DFT results

## ordered Ga0.5Al0.5N [P3m1], -2.4% biaxial strain parallel to (10-10)
LC-ωPBE results
calculated E_g (direct): 9.874 eV

## ZnCdAt4 [P2221], +5.4% shear strain between [010] and [001]
r²SCAN results
calculated E_g (direct): 2.070 eV

## Al3ScO6 [R-3]
DSH results
calculated E_g (direct): 7.785 eV

## Ta2O5 [C2/m]
HSE results
remark: doubtful: a label or description may not fit the structure that was computed
calculated E_g (direct): 4.815 eV
experimental value: Ta2O5 (Amm2): band gap 4.0 eV (powder, diffuse reflectance)